Calculated properties

hexagonal InCuGa2O4 in P-6m2, biaxial ε∥ = -0.8%, (10-10) plane | MACE-MPA-0+D3(BJ) (machine-learned potential) | volume 12.0 Å³ per atom
tetragonal Ba3V2O7 in I4/mmm | GGA-PBE (remark: doubtful) | density of states within about 0.4 eV of the Fermi energy 0.339 states/eV per atom | spin polarization near the Fermi level 72.78 %
tetragonal Ba2HfPbO6 in P4/mmm | r²SCAN | D_calc 8.304 g/cm^3 | mean distance to the closest neighbouring atom 2.271 angstrom | a 4.232 angstrom | unit-cell parameter c 8.445 angstrom | mean distance between the hafnium site and the 4 closest atoms 2.086 angstrom
orthorhombic TiNbGe4 in F222, biaxial ε∥ = -4.5%, (001) plane | GGA-PBEsol | density of states within about 0.2 eV of the Fermi energy 0.343 states/eV per atom | strain energy per atom 59.85 meV/atom | average in-plane normal stress (+ tensile, − compressive) -13.93 GPa
tetragonal Ba2SbTaO6 in P4/mmm | GGA-PBE | volume 15.6 Å³ per atom
trigonal In2Ge2O5 in P-3m1, fixed Sc2Ge2O5 cell | rVV10 | mean distance to the closest neighbouring atom 2.246 angstrom | mean distance between the indium site and the 3 closest atoms 2.080 angstrom
cubic titanium in Fm-3m | PBEsol+SOC | computed VBM–CBM gap 0.00 eV [measured: Ti (P63/mmc): band gap 0 eV (a metal, no gap)]
orthorhombic Pb3HfTi2O9 in Cmmm | GGA-PBE (remark: doubtful) | electron effective mass 0.76 m_e
molybdenum ditelluride, two-dimensional crystal, uniaxial strain εyy = -0.8%, y in-plane and ⊥ shortest lattice vector | r²SCAN | strain energy per atom 0.708 meV/atom | 2D uniaxial stress σ (positive in tension) -0.670 N/m
LuInO3 in R-3 | mBJ | computed minimum direct energy gap 4.519 eV
rhombohedral Sn2Si3CGe4 in R3m, biaxial ε∥ = +1.5%, (0001) plane | GGA-PBEsol | density of states within about 0.2 eV of the Fermi energy 0.096 states/eV per atom | strain energy per atom 4.916 meV/atom | average in-plane normal stress (+ tensile, − compressive) 2.385 GPa
monoclinic Ni4Hg3Sn3 in P2/m, (001)-plane biaxial strain: +1.5%, cell clamped out of plane | GGA-PBE | mean distance to the closest neighbouring atom 2.684 angstrom | shortest Ni–neighbor distance in the first coordination shell 2.671 angstrom | maximum first-shell bond length around nickel 3.025 angstrom